Computed values

Q: What does r²SCAN+rVV10 give for Tl2S (space group P-3m1)?
A: The atomic volume is 30.0 A^3/atom.
In the lab, Tl2S (P-3m1) shows a volume of 28.71 Å³/atom (diffraction).

Q: What does r²SCAN give for hexagonal magnesium diboride?
A: The {0001} Wulff area fraction is 0.0 %.

Task: estimate the r²SCAN+rVV10 result for ThTiO4 (space group I41/a).
Answer: shear elastic modulus 40 GPa and Young modulus 111 GPa

Task: estimate the r²SCAN result for Ba3CeRu2O9 (space group P63/mmc) (remark: the magnetic order is undecided).
Answer: magnetization M 0.00 μB/atom

Q: What does GGA-PBEsol give for orthorhombic dicobalt silicide?
A: The ΔHf is -0.54 eV/atom.
As measured, Co2Si (Pnma) has a formation enthalpy of -123 kJ/mol (powder, 298 K, Knudsen effusion mass spectrometry).

Task: estimate the r²SCAN result for Dy3Cu4Sn4 (space group Immm).
Answer: D_calc 9.00 g/cm³, signed distance to the hull of all other phases (positive above) -11 meV per atom and DOS at the Fermi level 0.19 per eV per atom

Q: What does r²SCAN+U give for a neutral O vacancy in SrTi2Nb2O6 (space group P4/mmm)?
A: The change in net magnetic moment per vacancy is 1.11 μ_B.

Task: estimate the HSE result for LiCuAl2Te4 (space group I-4).
Answer: theoretical smallest direct gap 2.55 eV

Task: estimate the r²SCAN result for Ta16AgC8As7 (space group P-6m2).
Answer: magnetization M 0.00 μB/atom

Q: What does r²SCAN give for SrZn2Sb2 (space group P-3m1)?
A: The D_calc is 5.64 g/cm³, the signed distance to the hull of all other phases (positive above) is -41 meV per atom, the cohesive energy (E_coh) is 2.57 eV/atom and the DOS at the Fermi level is 0.01 per eV per atom.

Q: What does r²SCAN give for Y15CrO16(O2)8 (space group Cm)?
A: The atomic volume is 12.7 A^3/atom.

Task: estimate the r²SCAN result for HfNbC2 (space group R3m).
Answer: atomic volume 12.1 A^3/atom

Q: What does r²SCAN give for Zr15TaO32 (space group P1)?
A: The shear elastic modulus is 93 GPa and the Young modulus is 242 GPa.

Task: estimate the r²SCAN+U result for LuCrO4 (space group I41/amd).
Answer: atomic volume 12.6 A^3/atom
Experimentally, LuCrO4 (I41/amd) has a volume of 12.71 Å³/atom (diffraction).

Task: estimate the r²SCAN+rVV10 result for a (110)-oriented Be2TeSe surface (space group I-42d).
Answer: surface energy γ 0.62 J m-2

Task: estimate the GGA-PBEsol result for the (011) surface plane of cherepanovite (rhodium monoarsenide).
Answer: work function Φ 4.84 eV

Q: What does RPBE give for a (110)-oriented ZrNbCu surface (space group P4/nmm)?
A: The E_ads(H) from RPBE is -0.87 eV, the RPBE adsorption energy of OH is -1.66 eV and the E_ads(H) − E_ads(OH) (RPBE) is 0.79 eV.

Task: estimate the the study of adsorption in HSE06+D4 (starting from r²SCAN's structures) result for a (101)-oriented NbBO4 surface (space group I4_1/amd).
Answer: HSE06-D4 adsorption energy of OH 2.217 eV

Task: estimate the r²SCAN result for the neutral Vac_C defect in HfTaC2 (space group I4_1/amd).
Answer: change in net magnetic moment per vacancy 0.00 μ_B

Task: estimate the r²SCAN+rVV10 result for hexagonal antiperovskite Ba3SbN (space group P63/mmc).
Answer: atomic volume 32.5 A^3/atom

Q: What does r²SCAN give for hexagonal Mn5Si3?
A: The formation energy E_f of the most favorable swap defect between two different elements is 2.67 eV.

Task: estimate the r²SCAN result for the neutral Vac_Bi defect in Ca3Au2Bi2 (space group Cmmm).
Answer: change in net magnetic moment per vacancy 0.00 μ_B

Task: estimate the r²SCAN result for a (510)-oriented Ru3Ir7 surface (space group C2/m).
Answer: surface energy γ 2.64 J m-2

Q: What does GGA-PBEsol give for Pt3Si2 (space group Cmcm)?
A: The ΔHf is -0.69 eV/atom.